DFT results

formula, symmetry, system, experimental value, theory, remark, result
ordered In0.5Ga0.5N, R-3m, at p = 16 GPa, -, DFT-PBEsol, -, change in volume -6.606 %
Mo2 S8 V1 W1, Imm2, -, -, r2SCAN+D3(BJ), -, volume 18 Å³ per atom
Ge1 Se1, -, "sheet, +2% equibiaxial in-plane strain", -, PET-OMAD-S (machine-learned potential), -, "energy relative to the unstrained cell 6.033 meV/atom; mean in-plane stress, positive in tension 1.123 N/m"
Al1 Lu1 O3, P6_3/mmc, "-1.5% equibiaxial strain in (10-10), other strain components zero", -, HSE06@PBE, -, calculated smallest direct gap 6.081 eV
ordered GeSe0.5S0.5, Pmc2_1, -, -, DFT (LDA), -, volume 20 Å³ per atom
Ni4 Zn1 Zr1, F-43m, uniaxial strain ε = +0.8% along [001], -, DFT-PBEsol, -, density 8.694 g/cm³; mean distance to the nearest neighbour 2.480 Å; shortest distance from Zr to its first shell of neighbours 2.768 Å; longest distance from Zr to its first shell of neighbours 2.896 Å; mean transverse strain -0.265 %
As1 Cl1 Ga1 Li1, I2_12_12_1, at p = 6 GPa, -, DFT-PBE, doubtful, mean electronic relative permittivity 6.939
In3Al5N8, Pm, on the lattice of Ga3Al5N8, -, DFT-PBEsol, -, static permittivity 9
Cu1 Pd1 Ti4, P4/mmm, -, -, DFT-PBE, -, energy of formation 0.2 eV per atom
Cr1 F18 Li6 V2, C2/m, -, -, PBE+U, -, volume 11 Å³ per atom
Hf2 Mg1 O5, Cmcm, -, -, DFT-PBEsol, -, mean electron mass 0.47 electron masses
ordered InP0.5As0.5, P-4m2, -, -, MACE-MPA-0 (machine-learned potential), -, volume 28 Å³ per atom
S1 Sn1 Te1, -, sheet, -, DFT (LDA), -, density of states within about 0.2 eV of the Fermi level 0.402 states/eV per atom
Hf1 N3 Nb2, C2/m, lattice parameters set to TaNb2N3 values, -, DFT-r2SCAN, -, density of states within about 0.4 eV of the Fermi level 0.306 states/eV per atom
Ga1 In2 O6 Sc1, R3, uniaxial strain ε = +1% along [1-100], -, DFT-PBEsol, doubtful, hole mass (harmonic mean over directions) 1.960 m_e
ordered Ga0.25Al0.75N, P-43m, at p = 8 GPa, -, DFT-PBEsol, -, volume 10 Å³ per atom
Cd1 Se2 Sn1, P4/mmm, uniaxial strain ε = -1.2% along [001], -, DFT-r2SCAN, -, calculated band gap 0.0 eV
C4 Si3 Ti1, P-4m2, -, -, DFT (LDA), doubtful, mean electron mass 0.37 electron masses
O8 Ta1 Ti3, P2/m, -, -, DFT-r2SCAN, -, largest spin moment on one atom 0.281 μB
MnCo, P4/mmm, -2% biaxial strain in the (110) plane, -, DFT-PBEsol, -, "density of states at the Fermi level 1.072 states/eV per atom; mean Fermi velocity 3.654 10⁵ m/s; spin polarisation near the Fermi level 35.72 %; largest spin moment on one atom 0.831 μB; energy relative to the unstrained cell 12.27 meV/atom; mean in-plane stress, positive in tension -10.03 GPa"
Al3 N4 Y1, P3m1, lattice parameters set to InAl3N4 values, -, DFT-PBE, without LO-TO splitting, top optical phonon 824 cm⁻¹
Si4 Ta1 V1, Amm2, -, -, DFT-PBEsol, -, volume 14 Å³ per atom
In5AlP4As2, P3m1, -3% biaxial strain in the (0001) plane, -, MACE-MPA-0 (machine-learned potential), -, "energy relative to the unstrained cell 21.25 meV/atom; mean in-plane stress, positive in tension -4.445 GPa"
As1 Sb1, Cmc2_1, -, -, DFT (LDA), doubtful, density of states within about 0.2 eV of the Fermi level 0.107 states/eV per atom
Sb4 Sn3, P6_3/m, -, -, DFT-r2SCAN, -, density 5.004 g/cm³; mean distance to the nearest neighbour 2.870 Å; lattice constant a 11.78 Å; lattice constant c 4.656 Å; mean distance from the Sb site to its 3 nearest neighbours 2.883 Å
O5 Sn1 W1, Cc, -, -, TPSS, doubtful, mean electron mass 1.41 electron masses
Al3 As2 P1, P3m1, -, -, DFT (LDA), -, bulk modulus 80 GPa
As1 Ta1, Fm-3m, -, -, DFT-r2SCAN, -, energy of formation 0.0 eV per atom
w-BN, -, uniaxial strain ε = +1.2% along [1-100], unstrained BN (F-43m): volume = 5.91 Å³/atom (diffraction), DFT-PBE, -, volume 6 Å³ per atom
cubic BaTiO3, Pm-3m, "-2.4% strain along [110], no Poisson relaxation", -, DFT-r2SCAN, -, lowest optical phonon at the zone centre (negative if imaginary) -213.3 cm⁻¹
Mg3 Se1 Te2, P-3m1, -, -, DFT-r2SCAN, -, mean electron mass 0.25 electron masses
Si6 Ta2 V1, C222, under biaxial strain of +3% in the (001) plane, -, DFT-PBE, -, lattice constant a 4.858 Å; lattice constant b 8.524 Å; lattice constant c 6.466 Å; density 7.210 g/cm³; mean distance to the nearest neighbour 2.543 Å; shortest distance from Si to its first shell of neighbours 2.521 Å